Calculated properties

HSE06 predicts that Rb2AuCuTe2 (C2/m) has a theoretical smallest direct gap of 2.356 eV. Experimentally, unstrained TaSe2 (P63/mmc) has a band gap of 0 eV (a metal, no gap). HSEsol+SOC predicts that tantalum diselenide (TaSe2) (R-3m) ([1-100]–[11-20] shear strain: +1.12%) has a theoretical band gap of 0.0 eV. LDA gives MoRuIrO6 (P3m1) a density of states within about 0.2 eV of the Fermi level of 0.323 states/eV per atom, a spin polarisation near the Fermi level of -15.79 % and a largest spin moment on one atom of 1.488 μB. PBEsol predicts that NaLiBe2Sb2 (P-3m1) (uniaxial strain ε = +3.6% along [11-20]) has an energy relative to the unstrained cell of 7.561 meV/atom and a uniaxial stress, positive in tension of 3.349 GPa. In the lab, unstrained NbSiAs (P4/nmm) shows a volume of 16.04 Å³/atom (diffraction). PBEsol gives NbSiAs (P4/nmm) (biaxially strained by -2% in the (110) plane) a volume of 15 Å³/atom. r2SCAN predicts that Al4SnSiSe2 (I-4) has a lowest optical phonon at the zone centre (negative if imaginary) of 86.68 cm⁻¹, a mean electronic relative permittivity of 10.00 and a long-wavelength refractive index (mean over directions) of 3.162. LDA predicts that PtZn2Al (Pmmn) has a density of states within about 0.2 eV of the Fermi level of 0.277 states/eV per atom. In experiments on ZnO (P63mc), the volume is 11.90 Å³/atom (293 K, diffraction). PBEsol gives zinc oxide (ZnO) a volume of 12 Å³/atom. PET-OMAD-S (machine-learned potential) predicts that 2H-barium nickelate (biaxially strained by +3% in the (0001) plane) has an energy relative to the unstrained cell of 14.54 meV/atom and a mean in-plane stress, positive in tension of 5.516 GPa. PET-MAD-S 1.6 (machine-learned potential) predicts that BaAuSn (P63/mmc) has a shear modulus (Hill average) of 22.78 GPa, a Young's modulus (Hill average) of 58.14 GPa, an elastic constant C11 of 89.98 GPa, an elastic constant C12 of 43.28 GPa, an elastic constant C13 of 25.06 GPa and an elastic constant C33 of 49.23 GPa. HSE06 gives HfPt2Au (P4/mmm) a theoretical band gap of 0.0 eV. HSE06 predicts that TiMo2NbC2 (Pm) has an energy of formation of -0.5 eV/atom.